ScPtBi in F-43m by r²SCANh (remark: doubtful: the run may have ended in a false, metastable or unconverged electronic or spin state) → calculated band gap 0.18 eV
monoclinic Ag2Pd2Ni in P2/m by DFT (PBEsol) → calculated band gap 0.00 eV
monoclinic zirconium titanate (ZrTiO4) in Pc, on the lattice of HfZrO4 by hybrid DFT (HSE06) → calculated band gap 4.39 eV; vs experiment: unstrained ZrTiO4 (alloy, Pbcn): band gap 3.65 eV (diffuse reflectance at room temperature)
Pb2HfZrO6 in P1, at 1.5 GPa by HLE16 → calculated band gap 3.84 eV
cubic barium iron tantalate (Ba2FeTaO6) in Fm-3m by PBEsol+SOC (remark: not the ground state; doubtful: the gap is so narrow that the bands may be crossed or inverted) → calculated band gap 0.03 eV
RuPd2Al3 in P4/mmm by HISS → calculated band gap 0.00 eV
triclinic RbPbSbBr5Cl in P1 by DD-r²SCANH (remark: doubtful: the cells may differ in a second way, such as a distortion that only some of them made, so their differences needn't come from the stated change) → calculated band gap 4.74 eV
rhombohedral MoV2C2 in R-3m, on the lattice of ZrV2C2 by OFR2 → calculated band gap 0.00 eV